Computed values

As measured, NaCu2NbS4 (Ama2) has a volume of 23.76 Å³/atom (293 K, diffraction). r²SCAN gives NaCu2NbS4 in Ama2, #40 an average volume per atom of 23.9 Å3/atom. r²SCAN gives Fe4Zn5 in I4/mmm an average volume per atom of 12.8 Å3/atom. r²SCAN+rVV10 predicts that LiMgAlF6 in P321, #150 has an average volume per atom of 9.8 Å3/atom. In experiments on Ca2Nb2O7 (Pna21), the volume is 12.73 Å³/atom (293 K, diffraction). r²SCAN gives Ca2Nb2O7 in C2/m, #12 an average volume per atom of 16.0 Å3/atom. r²SCAN+rVV10 predicts that AgCuHgGeSe4 in I-4, #82 has an average volume per atom of 24.4 Å3/atom. r²SCAN predicts that Ba8Nb7O24 in P-3m1, #164 has an average volume per atom of 14.2 Å3/atom. r²SCAN+U gives Ho3VO6 in R-3, #148 an average volume per atom of 13.3 Å3/atom. r²SCAN predicts that MnCoAl2 in P4/mmm has an average volume per atom of 12.4 Å3/atom. r²SCAN+U predicts that Sr5Cu2O8 in I4/mmm, #139 has an average volume per atom of 14.2 Å3/atom. r²SCAN+rVV10 predicts that Rb2InGe4As7 in Cm, #8 has an average volume per atom of 29.5 Å3/atom. r²SCAN gives La3Au3Bi4 in I-43d, #220 an average volume per atom of 28.1 Å3/atom. In the lab, TiO2 (P42/mnm) shows a volume of 10.39 Å³/atom (diffraction). r²SCAN predicts that TiO2 in P-3m1, #164 has an average volume per atom of 12.2 Å3/atom. r²SCAN predicts that NbSiO4 in I41/amd has an average volume per atom of 10.7 Å3/atom. r²SCAN predicts that HfTiInN in P-3m1 has an average volume per atom of 15.6 Å3/atom. r²SCAN gives MgSnP2 in I-42d an average volume per atom of 25.0 Å3/atom. r²SCAN gives Ta5W5Mo2 in P4/mmm, #123 an average volume per atom of 16.6 Å3/atom. r²SCAN+U gives Bi2NiO6 in P312, #149 an average volume per atom of 12.9 Å3/atom. r²SCAN predicts that Ti7Ni6 in R-3m, #166 has an average volume per atom of 13.5 Å3/atom. r²SCAN predicts that Pr2Si in Pnma, #62 has an average volume per atom of 29.2 Å3/atom. r²SCAN+rVV10 gives Hf6RePb2 in P-62m, #189 an average volume per atom of 21.7 Å3/atom. r²SCAN predicts that Ti5Ir in Cmmm, #65 has an average volume per atom of 16.2 Å3/atom. r²SCAN predicts that Nb3Al2N in P4132, #213 has an average volume per atom of 14.5 Å3/atom. In experiments on LaSc3(BO3)4 (Cc), the volume is 11.10 Å³/atom (diffraction). r²SCAN gives β-LaSc3(BO3)4 an average volume per atom of 11.1 Å3/atom. r²SCAN gives Ba3VO6 in Cmc21, #36 an average volume per atom of 19.8 Å3/atom. r²SCAN+rVV10 gives AuSbS in Pnma an average volume per atom of 25.8 Å3/atom. HSE06 predicts that LiCu2PS4 in I-42m, #121 has an average volume per atom of 18.2 Å3/atom. r²SCAN+rVV10 gives CuHg2GaTe4 in I-42m, #121 an average volume per atom of 30.6 Å3/atom. r²SCAN gives NdAlGe in I41md, #109 an average volume per atom of 22.3 Å3/atom. r²SCAN predicts that InRuO4 in P21/c, #14 has an average volume per atom of 11.7 Å3/atom. r²SCAN predicts that Li4GaSbO6 in C2, #5 has an average volume per atom of 9.2 Å3/atom. r²SCAN+rVV10 predicts that Zr4AsTe5 in P3m1, #156 has an average volume per atom of 27.3 Å3/atom. r²SCAN gives RbLiSe in P4/nmm, #129 an average volume per atom of 26.6 Å3/atom.